First-principles data

Within r2SCANh, CaC2-type lutetium dicarbide is found to have a volume per atom of 12.7 Å^3/atom. Ca3Cr2O12Si3 (space group Ia-3d) was studied in r2SCANh, where its compression modulus equals 166 GPa. In experiments on it, the bulk modulus is 162 GPa (300 K, Brillouin scattering). KSbSe2 (space group P-1) (geometry optimized at the r²SCAN+rVV10 level) was studied in r2SCAN+rVV10 with independent particles and HSE06's gap, where absorption reaches 1 per μm, where its calculated optical gap equals 2.17 eV. Within hybrid DFT (HSE06), orthorhombic calcium hydride is found to have a calculated band-gap energy of 4.04 eV. tetragonal LLF was studied in PBE0, where its modulus of elasticity in shear (isotropic) equals 37.2 GPa, its E_iso equals 98.1 GPa, its isotropic Poisson ratio ν equals 0.316, its elastic constant C11 equals 135 GPa, its elastic constant C12 equals 55.7 GPa and its elastic constant C13 equals 63.7 GPa. terbium iron garnet (Tb3Fe5O12) was studied in r2SCAN+D3, where its compression modulus equals 171 GPa. Within optB86b-vdW, trippkeite (copper(II) metaarsenite) is found to have a ΔE_f of -1.09 eV atom⁻¹. Within LAK, cadmium ferrite (CdFe2O4) is found to have a cell parameter a of 8.801 Å. In experiments on it, a = 8.69 Å (cF56).